DFT results

With PW91, we obtain for rhombohedral IrRu (space group No. 166) an electronic density of states near the Fermi level (within about 0.4 eV) of 0.926 states/eV per atom.
Calculations on FeCu3Co4Mn4Ni4 (space group I4mm) with PBEsol (remark: doubtful: it includes the strain energy of another functional's geometry) yield an enthalpy of formation of 0.1 eV per atom.
Calculations on In4Al3GaP8 (space group P3m1) with RPBE yield a CBM effective mass of 0.20 mₑ.
With HSE06, we obtain for hexagonal InAlO₃ (space group No. 194) a calculated largest energy gap near the Fermi level of 4.098 eV and a calculated HOMO-LUMO gap of 4.098 eV.
Calculations on a sheet of WSTe (space group R3m) (2 layers) with PBE+D3(BJ) (remark: doubtful) yield an ionization energy of 5.7 eV.
With PBEsol, we obtain for a (101̄0)-oriented surface of trigonal NiCuSb₂ (space group No. 164) (3.5 Å slab) an electronic density of states near the Fermi level (within about 0.2 eV) of 0.472 states/eV per atom.
Calculations on cubic CaHF (space group No. 216) with PBE yield an atomic volume of 14 A^3/atom.
Calculations on cubic Fe (space group No. 225) with PBEsol (remark: doubtful) yield an isotropic Poisson ratio (VRH) of 0.251, a vL (polycrystal) of 7.803 km s⁻¹, a polycrystalline transverse sound velocity of 4.500 km s⁻¹ and a Debye temperature (elastic) of 693.8 K. Experiment gives Fe (Im-3m) a longitudinal speed of sound of 5.85 km/s (293 K, isotropic solid) and a transverse speed of sound of 3200 m/s, or 3.2 km/s. Experiment gives Fe (α (bcc), Im-3m) a Debye temperature of 470 K (ferromagnetic). Experiment gives Fe (α, Im-3m) a Poisson's ratio of 0.28 (293 K).
Calculations on a sheet of Al2Ga4Se3S3 with RPBE (remark: doubtful: it includes the strain energy of another functional's geometry) yield an E_mix (reference: Ga₂SeS and Al₂SeS sheets of the same type) of -0.718 meV/atom.
Calculations on the point defect Ce_La in AuCu3-type LaSn₃ (1 in every 8 substituted) with SevenNet-l3i5 (machine-learned potential) yield a substitution energy of 0.2 eV.
Calculations on a neutral As vacancy (next to 6 Ir and 3 Sc) in ScIrAs (space group P31m) (27-atom cell) with r2SCAN yield an electronic density of states near the Fermi level (within about 0.4 eV) of 0.375 states/eV per atom.
Calculations on the point defect Oᵢ⁰ in orthorhombic TaNbCN (space group No. 25) (32-atom supercell, elemental reference states) with r²SCAN+D3(BJ) (remark: doubtful: it includes the strain energy of another functional's geometry) yield a defect formation energy of -0.5 eV.
With PBE+D3(BJ), we obtain for a 2D form of trigonal ordered InSe₀.₅S₀.₅ (space group No. 156) (thickness of 2 layers) a calculated smallest direct gap of 1.242 eV.
With LDA, we obtain for rock-salt InP (space group No. 225) (remark: doubtful) an electronic density of states near the Fermi level (within about 0.4 eV) of 0.504 states/eV per atom.
Calculations on the (100) surface of YMnAl (space group P4/nmm) (6.3 Å film) with PBEsol yield an electronic density of states near the Fermi level (within about 0.2 eV) of 0.786 states/eV per atom, a degree of spin polarisation around EF of 0.16 % and a max. atomic spin moment ms of 2.383 μ_B.
With PBE+D3(BJ), we obtain for the point defect Li_Mg in ilmenite-type MgSnO₃ (1 in every 8 substituted) (remark: doubtful: it includes the strain energy of another functional's geometry) a substitution energy of 3.9 eV.
Calculations on a (101̄0)-oriented surface of wurtzite GaSb (7.5 Å slab) with PBEsol yield a conduction band minimum below the vacuum level of 4.1 eV. Experimentally, GaSb (zinc blende, F-43m) has an electron affinity of 4.06 eV.
Calculations on monoclinic ordered MoS₁.₅Te₀.₅ (space group No. 11) with PBE+D3(BJ) yield a lattice constant a of 5.562 Å, a lattice parameter b of 3.231 Å, a unit cell dimension c of 12.77 Å, a D_calc of 6.022 g/cm³, a mean nearest-neighbour distance of 2.448 Å and a lattice angle β of the conventional cell of 92.15 °.
Calculations on orthorhombic PdAuSn₈ (space group No. 21) with MACE-MPA-0 (machine-learned potential) yield an atomic volume of 25 A^3/atom.
With SevenNet-0 (machine-learned potential), we obtain for a (1 1 0)-oriented surface of cubic Li₂IrGa (space group No. 216) (10.5 Å slab) a surface energy σ of 0.8 J/m2.
Calculations on MnFe3 (space group Pm-3m) with r2SCAN (remark: doubtful) yield an atomic volume of 10 A^3/atom.
Calculations on cubic Li₂RhGa (space group No. 216) with MACE-MPA-0 (machine-learned potential) yield an atomic volume of 14 A^3/atom. In experiments on it, the volume is 13.72 Å³/atom (diffraction).
Calculations on Cu2In2HfSnO8 (space group Imm2) with PBEsol (remark: doubtful: the cell and its end members may not have kept one structure) yield a mixing energy relative to CuInSnO₄ and CuInHfO₄ in the Imma structure of 59.44 meV/atom.
Calculations on the point defect Fᵢ⁰ in trigonal In₂AlSb₃ (space group No. 156) (24-atom supercell, elemental reference states) with PBE+D3(BJ) yield a defect formation energy of -3.2 eV.
With optB88-vdW, we obtain for a (110) film of Cu (about 9 Å thick) an electronic density of states near the Fermi level (within about 0.2 eV) of 0.282 states/eV per atom.
Calculations on a 2D form of rhombohedral TiZrNTe₂ (space group No. 160) (thickness of 3 layers) with optB88-vdW (remark: doubtful) yield a work function Φ of 3.9 eV.
With PBEsol, we obtain for the (001) surface of karrooite (MgTi2O5) (space group Cmcm) (15.0 Å film) a conduction band minimum below the vacuum level of 3.9 eV.
Calculations on the (010) surface of In2AlN3 (space group Imm2) (5.1 Å film) with HSE06@PBE yield a conduction band minimum below the vacuum level of 4.2 eV.
Calculations on the point defect V_C⁰ (next to 6 Nb) in trigonal HfNbAlC (space group No. 164) (calculated in a cell of 32 atoms) with PBE yield an electronic density of states near the Fermi level (within about 0.4 eV) of 0.502 states/eV per atom.
Calculations on Sb substituting for Se (site 1 of 3) in SnPt2Se6 (space group P-3m1) (1 in 24) with r²SCAN+D3(BJ) yield an electronic density of states near the Fermi level (within about 0.4 eV) of 0.157 states/eV per atom.
With PBEsol, we obtain for a (1 1 0)-oriented surface of tetragonal Mn₂CoNi (space group No. 123) (4.0 Å slab) a mean nearest-neighbour distance of 2.377 Å, a slab thickness between the outermost nuclei of 2.100 Å and a shortest nearest-neighbor distance of 2.370 Å.
With LAK, we obtain for the point defect N_O (site 3 of 3) in Ruddlesden–Popper Sr₃Ti₂O₇ (3.57% N-doped) a total magnetization of the cell of 1 μ_B and a max. atomic spin moment ms of 0.559 μ_B.